DFT results

* ordered Hg$_{0.25}$Zn$_{0.75}$Se (P$\bar{4}$3m): HSE06 hybrid DFT computed minimum direct band gap 1.66 eV
* Mg$_2$HgZnS$_4$ (I$\bar{4}$2m): HSE06 hybrid DFT computed minimum direct band gap 2.79 eV, computed band-gap energy (incl. SOC) 2.77 eV
* MgBeTe$_2$ (I$\bar{4}$2d): HSE06 hybrid DFT computed minimum direct band gap 2.89 eV, computed band-gap energy (incl. SOC) 2.61 eV
* Sr$_3$Ga$_2$As$_4$ (C2/c): HSE06 hybrid DFT computed minimum direct band gap 1.46 eV, computed band-gap energy (incl. SOC) 1.31 eV
* BiAlSe$_3$ (Ama2): HSE06+D3 computed minimum direct band gap 2.28 eV, computed band-gap energy (incl. SOC) 1.58 eV, mass per unit volume 5.72 g/cm^3, energy above the lowest-energy combination of other phases 61 meV/atom
* Ba$_2$Cu$_2$HfS$_5$ (C2/m): r2SCANh computed minimum direct band gap 1.29 eV, mass per unit volume 5.52 g/cm^3, energy above the lowest-energy combination of other phases -27 meV/atom
* RbYZnTe$_3$ (Cmcm): HSE06 hybrid DFT computed minimum direct band gap 2.17 eV, computed band-gap energy (incl. SOC) 1.91 eV, mass per unit volume 4.86 g/cm^3, energy above the lowest-energy combination of other phases -1 meV/atom
* CsTeF$_5$ (cesium pentafluorotellurate(IV)) (Pnma): HSE06 hybrid DFT computed minimum direct band gap 6.44 eV, computed band-gap energy (incl. SOC) 6.37 eV
* β-magnesium molybdate: r2SCAN0 computed minimum direct band gap 6.52 eV, computed band-gap energy (incl. SOC) 6.46 eV, mass per unit volume 3.88 g/cm^3, energy above the lowest-energy combination of other phases -45 meV/atom; vs experimental value: optical gap 4.97 eV (the energy at which the edge's Urbach tails converge, from 100 to 500 K, by optical absorption, on a single crystal)
* CsPrZnSe$_3$ (Cmcm): HSE06 hybrid DFT (remark: 4f levels left out) computed minimum direct band gap 2.90 eV, computed band-gap energy (incl. SOC) 2.77 eV
* chalcopyrite-type BeSiP$_2$: HSE06 hybrid DFT computed minimum direct band gap 1.87 eV
* Sr$_2$Mg$_2$As$_3$ (C2/m): HSE06 hybrid DFT computed minimum direct band gap 1.09 eV, computed band-gap energy (incl. SOC) 0.99 eV
* CrTaO$_4$ (chromium tantalate) (I4$_1$md): HSE06 hybrid DFT computed minimum direct band gap 4.06 eV, mass per unit volume 7.59 g/cm^3, energy above the lowest-energy combination of other phases -17 meV/atom; vs experimental value: CrTaO4 (alloy, P42/mnm): band gap 2.82 eV (UV-vis diffuse reflectance)
* MgMnTi$_2$O$_6$ (R3): HSE06 hybrid DFT computed minimum direct band gap 3.67 eV, mass per unit volume 4.29 g/cm^3, energy above the lowest-energy combination of other phases 4 meV/atom
* Sm$_2$Se$_2$S (Pnma): HSE06 hybrid DFT (remark: 4f levels left out) computed minimum direct band gap 1.07 eV, computed band-gap energy (incl. SOC) 0.96 eV
* PbSnO$_4$ (P2/c): HSE06 hybrid DFT computed minimum direct band gap 1.38 eV, computed band-gap energy (incl. SOC) 1.40 eV
* ZnS2O6F2 (P-3): HSE06 hybrid DFT computed minimum direct band gap 8.15 eV
* SiSe (silicon monoselenide) (C2/m): HSE06 hybrid DFT computed minimum direct band gap 0.66 eV, computed band-gap energy (incl. SOC) 0.31 eV
* PbTi$_2$O$_6$ (Pbcn): HSE06 hybrid DFT computed minimum direct band gap 3.44 eV
* Rb$_2$UO$_4$ (rubidium uranate) (I4/mmm): HSE06 hybrid DFT computed minimum direct band gap 3.96 eV
* B2 cesium iodide, NSP calculation: r2SCAN meta-GGA computed minimum direct band gap 4.59 eV; vs experimental value: CsI (Pm-3m): band gap 6.2 eV
* pavonite (AgBi$_3$S$_5$): HSE06 hybrid DFT computed minimum direct band gap 1.12 eV; vs experimental value: band gap 0.6 eV (polycrystal, 295 K, diffuse reflectance absorption edge)
* Mg$_2$InTaO$_6$ (R3): HSE06 hybrid DFT computed minimum direct band gap 5.67 eV, computed band-gap energy (incl. SOC) 5.51 eV
* Rb2SiAs2 (Ibam): HSE06 hybrid DFT computed minimum direct band gap 2.18 eV